Simulation summary

According to r2SCAN meta-GGA, Ti2NiAu in P4mm has a volume of 15.1 Å3/atom.
At the GFN1-xTB (tight binding) level, 6H-SiC in P63mc (-1% biaxial strain in the (10-10) plane) shows a volume of 11.1 Å3/atom. Experiment gives unstrained SiC (6-layer polytype, P63mc) a volume of 10.36 Å³/atom (diffraction).
According to DFT (PBEsol), orthorhombic YbAg₂Si₂ in Fmmm has a volume of 18.0 Å3/atom.
According to r2SCAN meta-GGA, orthorhombic Si₂CSn in Fmm2 (-3% biaxial strain in the (010) plane) has a volume of 17.9 Å3/atom.
According to DFT-LDA, ScPd2Ag in P4/mmm has a volume of 15.3 Å3/atom.
At the r2SCAN meta-GGA level, fergusonite LaNbO4 in C2/c (+0.8% uniaxial strain along [001]) shows a volume of 14.0 Å3/atom. Experiment gives unstrained LaNbO4 (C2/c) a volume of 13.95 Å³/atom (diffraction).
At the DFT (PBEsol) level, Rb2PdO2 in Immm shows a volume of 17.5 Å3/atom.
At the rev-vdW-DF2 level, hexagonal germanium(IV) sulfide in P6₃/mmc shows a volume of 18.6 Å3/atom. In experiments on GeS2 (I-42d), the volume is 22.88 Å³/atom (diffraction).
At the HSE06 hybrid DFT level, cubic TiTaNbIr in F4̄3m shows a volume of 16.0 Å3/atom.
At the DFT (PBEsol) level, Co4HfTiSi4 in Cmmm shows a volume of 12.7 Å3/atom.
According to r2SCAN meta-GGA, orthorhombic ordered Sn₀.₁₂₅Ge₀.₂₅Si₀.₆₂₅ in Pmm2 has a volume of 22.4 Å3/atom.
According to PET-OMAD-S (machine-learned potential), monoclinic CaCd₂C₃N₆ in C2/m has a volume of 13.4 Å3/atom.